DFT results

r2SCAN run on ReSTe (space group F-43m) (remark: without LO-TO splitting) finished: highest Γ-point phonon frequency = 449 cm⁻¹
SevenNet-0 (machine-learned potential) run on CsCl-type NiGa (remark: without LO-TO splitting) finished: highest Γ-point phonon frequency = 188 cm⁻¹
PET-OMAD-S+D3(BJ) (machine-learned potential) run on Ge3Se2S4 (space group P-1) (remark: without LO-TO splitting) finished: highest Γ-point phonon frequency = 368 cm⁻¹
PET-OMat-S (machine-learned potential) run on Li3Cd (space group Fm-3m) (remark: without LO-TO splitting) finished: highest Γ-point phonon frequency = 346 cm⁻¹
PBEsol run on 3C-SiC (space group F-43m), +1% uniaxial strain along [110] (remark: without LO-TO splitting) finished: highest Γ-point phonon frequency = 786 cm⁻¹ [measured: unstrained SiC (3C (zinc blende), F-43m): highest zone-centre phonon = 797.5 cm⁻¹ (292 K, FTIR reflectance)]
PBEsol run on NaBaCeAsO6 (space group F-43m), -4.5% biaxial strain in the (001) plane, other dimensions held (remark: without LO-TO splitting) finished: highest Γ-point phonon frequency = 893 cm⁻¹
MACE-MPA-0 (machine-learned potential) run on Ba2AlTaO6 (space group P4/mmm) (remark: without LO-TO splitting) finished: highest Γ-point phonon frequency = 657 cm⁻¹
PBEsol run on ordered SrZr0.5Ti0.5O3 (space group I4/m), -1% uniaxial strain along [001] (remark: without LO-TO splitting) finished: highest Γ-point phonon frequency = 818 cm⁻¹